Simulation summary

## InVO4 (indium orthovanadate) in I41/a, uniaxially strained by +1.5% along [110]
MACE-MPA-0 (machine-learned potential) results
average volume per atom: 11.5 Å³/atom
lab value: unstrained InVO4 (Cmcm): volume 13.53 Å³/atom (diffraction)

## ErNbO4 in I-4m2, +2% biaxial strain in the (001) plane, other dimensions held
GGA-PBEsol results
remark: doubtful: the average over energy may be far from the value at the Fermi level itself, and can even change the other way
DOS within ~0.2 eV of E_F: 1.060 states/eV per atom